GGA-PBEsol run on zirconium(III) nitride (ZrN) [P63/mmc, No. 194], v_{Zr}⁰ center, +0.8% biaxial strain in the (0001) plane, 36-atom supercell finished: DOS within ~0.4 eV of EF = 0.275 states/eV per atom
GGA-PBEsol run on (110) TiTaGe2Si2 surface [F222, No. 22], 8.4 Å thick layer finished: workfunction = 4.26 eV
r²SCAN run on (001) B20 nickel monosilicide surface, 9.0 Å thick layer finished: workfunction = 4.81 eV; vs observed: NiSi (Pnma): work function 4.84 eV
GGA-PBE run on TiNiSi2 [Pmm2, No. 25], In_{Si} center (site 1 of 2), substituted fraction x = 1/16 finished: DOS within ~0.4 eV of EF = 0.542 states/eV per atom
RPBE run on zinc-blende germanium carbide [F-43m, No. 216] finished: highest Γ-point phonon frequency of the simulation cell = 726.4 cm-1, mixing energy relative to C and Ge in the Fd-3m structure = 460.3 meV/atom
GGA-PBE run on CuPt-ordered In0.5Al0.5P finished: calculated lowest direct bandgap = 1.417 eV; vs observed: In0.5Al0.5P (zincblende random alloy, F-43m): smallest direct gap 2.6 eV (film, low-temperature optical absorption)
PBE+D3(BJ) run on ordered In0.5Ga0.5Se [C2/m, No. 12] finished: lowest zone-centre optic mode frequency (negative when imaginary) = 37.42 cm-1
PBE+D3 run on Al3Sb2As [P3m1, No. 156], Sn_{Al} center (next to 1 As and 3 Sb), substituted fraction x = 1/12 (remark: doubtful: it includes the strain energy of another functional's geometry) finished: energy of substitution = 1.11 eV
PET-OMat-S (machine-learned potential) run on MnFe3 [R-3m, No. 166] finished: E_f = 0.08 eV atom⁻¹
GGA-PBE run on Hf2Zr2N3 [R3m], (11-20) surface, 4.8 Å film finished: surface energy per unit area = 2.24 J/m^2
DFT-LDA run on ceric oxide (CeO2) [I41/amd, No. 141] finished: cell length a = 4.230 angstrom, unit cell dimension c = 11.61 angstrom, ρ_calc = 5.505 g/cm³, mean NN distance = 2.207 angstrom, shortest interatomic distance = 2.207 angstrom; vs observed: CeO2 (cubic, Fm-3m): density 7.28 g/cm³ (theoretical density)
DFT-LDA run on TiCo4Al [F-43m, No. 216] finished: DOS within ~0.4 eV of EF = 1.283 states/eV per atom
r²SCAN run on Ru3Ir5 [Amm2, No. 38], v_{Ru}⁰ center (site 1 of 3), in the iridium-rich limit, using a cell of 32 atoms finished: energy of formation = 1.42 eV
GGA-PBEsol run on cobalt monoaluminide (CoAl), film, in (001) orientation,, ≈12-Å-thick layer with the outermost Al substituted by Ti, indices in the ordered crystal's lattice basis finished: workfunction = 3.84 eV
SevenNet-0+D3(BJ) (machine-learned potential) run on Sn2SiGeO8 [Pmmm] finished: bulk elastic modulus = 215 GPa
GGA-PBE run on WTi3C4 [R-3m, No. 166], Hf_{Ti} center (site 2 of 2), substituted fraction x = 1/12 finished: cell length a = 3.081 angstrom, unit cell dimension c = 30.33 angstrom, average distance from the dopant site to its 6 nearest neighbors = 2.233 angstrom, relative change in volume per atom = 1.496 %
GGA-PBE run on LiB4Ge [Pmmm], Zn substituting for Li, 1 in 4 finished: energy of substitution = 1.13 eV
HSEsol run on CaPbTi2O5S [Amm2, No. 38] finished: calculated band-gap energy = 2.87 eV
rev-vdW-DF2 run on (11-20) HfNbCN surface [R3m, No. 160], 9.4 Å thick layer (remark: doubtful) finished: DOS within ~0.2 eV of EF = 0.287 states/eV per atom
DFT-LDA run on r-BN [R3m], sheet, 2 layers finished: energy of cleavage = 0.19 J/m^2
HSE06@PBE run on (010) AlB2N3 surface [Cc, No. 9], 12.1 Å thick layer finished: calculated lowest direct bandgap = 3.866 eV
GGA-PBEsol run on Sn3TeSSe4, freestanding sheet (remark: doubtful) finished: IP = 5.33 eV
GGA-PBEsol run on Ga3PAs2 [P3m1], neutral P-on-Ga antisite (site 3 of 6), 36-atom cell (remark: doubtful) finished: total spin moment ms of the cell = 0.149 μ_B, maximum site-projected spin moment = 0.019 μ_B
GGA-PBE run on Be3ZnO4 [Amm2, No. 38], v_{Zn}⁰ center, periodic cell with 32 atoms (remark: doubtful: the moment doesn't fit the electron count, so bands are partly filled on this k-mesh) finished: calculated largest eigenvalue gap in the neighborhood of the Fermi level = 3.783 eV, calculated energy of the lowest unoccupied state relative to the highest occupied state = 0.000 eV
rev-vdW-DF2 run on AgP2VSe6 [C2], sheet, 2 layers (remark: doubtful: the cells may differ in a second way, such as a distortion that only some of them made, so their differences needn't come from the stated change) finished: energy of cleavage = 0.26 J/m^2
GGA-PBE run on (11-20) 2H-copper indium oxide surface [P63/mmc, No. 194], 6.6 Å thick layer finished: CBM depth below vacuum = 4.14 eV
PBEsol+D3 run on zinc-blende ZnS finished: bulk elastic modulus = 99 GPa; vs observed: bulk modulus 77 GPa (zincblende, low-temperature limit)
GGA-PBE run on Co3S4 [Fd-3m], Mn substituting for Co (6-fold site), 16.7% Mn (remark: doubtful) finished: cell length a = 9.372 angstrom, average distance from the dopant site to its 6 nearest neighbors = 2.329 angstrom, relative change in volume per atom = 2.541 %
revPBE run on Zr2Sn2S4Te3Se, freestanding sheet (remark: doubtful) finished: workfunction = 5.13 eV
GGA-PBE run on ZrTiO4 [P2/c], (001) surface, 10.3 Å film finished: IP = 6.20 eV
GGA-PBEsol run on (11-20) A-type yttrium sesquioxide surface [P-3m1, No. 164], 3.7 Å thick layer (remark: doubtful: it includes the strain energy of another functional's geometry) finished: surface energy per unit area = 1.27 J/m^2; vs observed: Y2O3 (cubic, Ia-3): mean surface energy 1.66 J/m² (surface enthalpy)
GGA-PBEsol run on MgZn4O5 [I-4], (100) surface, 7.2 Å film finished: CBM depth below vacuum = 4.70 eV; vs observed: Zn0.8Mg0.2O (P63mc): electron affinity 3.7 eV (film, UPS and UV-vis Tauc gap)